monoclinic AlTa$_2$W$_5$ (space group Pm) by MACE-MPA-0 (machine-learned potential) => volume 16.3 Å³ per atom
hexagonal PtAs (space group P6$_3$/mmc) by PET-OMat-S (machine-learned potential) => elastic constant C44 4.42 GPa, Poisson's ratio (Hill average) 0.445
tetragonal Ti$_3$RuZn$_2$ (space group I4/mmm), I4/mmm order with 67% unlike pairs by r2SCAN => density 6.930 g/cm³, mean distance to the nearest neighbour 2.681 Å, lattice constant a 4.394 Å, lattice constant c 18.64 Å
orthorhombic AgAuIn$_2$S$_4$ (space group P222$_1$) by PBEsol => volume 23.7 Å³ per atom
CClN (space group I4mm), at 4.5 GPa by r²SCAN+D3(BJ) => volume 17.5 Å³ per atom [expt.: CClN (Pmmn) at ambient pressure: volume = 21.63 Å³/atom (diffraction)]
KLiNb2O6 (space group Amm2) by PBEsol (remark: without LO-TO splitting) => highest zone-center phonon frequency 844 cm⁻¹
orthorhombic Ru$_3$Ni (space group Pmm2) by WC => density of states within about 0.2 eV of the Fermi level 1.024 states/eV per atom, mean Fermi velocity 3.494 10⁵ m/s
orthorhombic Sb$_4$N$_6$O (space group Pnnm) by HSE06 => calculated band gap 2.43 eV
orthorhombic TaCu$_5$ (space group Cmmm) by r2SCAN => elastic Debye temperature 301.8 K
YVO4 (space group I41/amd), -1% biaxial strain in the (100) plane by PBEsol => mean electron effective mass 1.09 electron masses
LiIrSi2O6 (space group R3) by vdW-DF3-opt1 (remark: doubtful) => hole mass (harmonic mean over directions) 3.899 m_e
monoclinic VFe$_2$Pt$_2$ (space group C2/m), -2% uniaxial strain along [010] by r2SCAN (remark: doubtful) => net magnetic moment 0.91 μB per atom
B4N2PSb (space group Cm) by r²SCAN+rVV10 => density of states within about 0.2 eV of the Fermi level 0.120 states/eV per atom
Ar (space group Im-3m), at 2 GPa by DD-RSH-CAM => calculated band gap 14.54 eV [expt.: Ar (solid) at ambient pressure: band gap = 14.2 eV (ionization to conduction band bottom)]
cubic Y$_4$Ir$_7$Pb$_6$ (space group Im-3m), -0.5% uniaxial strain along [001] by PBEsol => density of states within about 0.4 eV of the Fermi level 0.408 states/eV per atom, energy relative to the unstrained cell 0.305 meV/atom, uniaxial stress, positive in tension -0.986 GPa
Y3Sc3RhPbSi (space group P-6), -1.2% biaxial strain in the (0001) plane by PET-MAD-S 1.6 (machine-learned potential) => volume 23.6 Å³ per atom